First-principles data

| formula | space group | case | theory | remark | result | lab value |
|---|---|---|---|---|---|---|
| Mg$_{2}$Zn$_{3}$O$_{5}$ | I$\bar{4}$m2 | - | r²SCAN0 | - | calculated electronic band gap 4.17 eV | Zn0.6Mg0.4O (alloy, wurtzite, P63mc): optical gap 4.35 eV (film, 298 K, approximate, excitonic absorption edge, barrier layers, optical transmittance) |
| Rb$_{2}$CdHgSb$_{2}$ | P$\bar{6}$m2 | - | r2SCAN meta-GGA | - | formation energy -0.50 eV atom⁻¹ | - |
| Sr$_{3}$YO | Pm$\bar{3}$m | - | SevenNet-l3i5 (machine-learned potential) | without LO-TO splitting | highest optical phonon frequency at Γ 132 cm^-1 | - |
| Hf2CSb | P63/mmc | - | HSE06 hybrid DFT | without LO-TO splitting | highest optical phonon frequency at Γ 574 cm^-1 | - |
| WPd3 | I4/mmm | at 5 GPa | PET-OMat-S (machine-learned potential) | - | min. optical phonon freq. at Γ (imag. as negative) 120.9 cm^-1 | - |
| MgZnCd$_{2}$S$_{2}$Se$_{2}$ | Pm | - | DFT-LDA | - | volume 23.9 A^3/atom | - |
| 9R copper | - | - | vdW-DF-cx | - | calculated electronic band gap 0.00 eV | Cu (Fm-3m): band gap 0 eV (a metal, no gap) |
| ScCo$_{2}$Pb | Fm$\bar{3}$m | - | DFT (PBEsol) | - | formation energy -0.13 eV atom⁻¹ | - |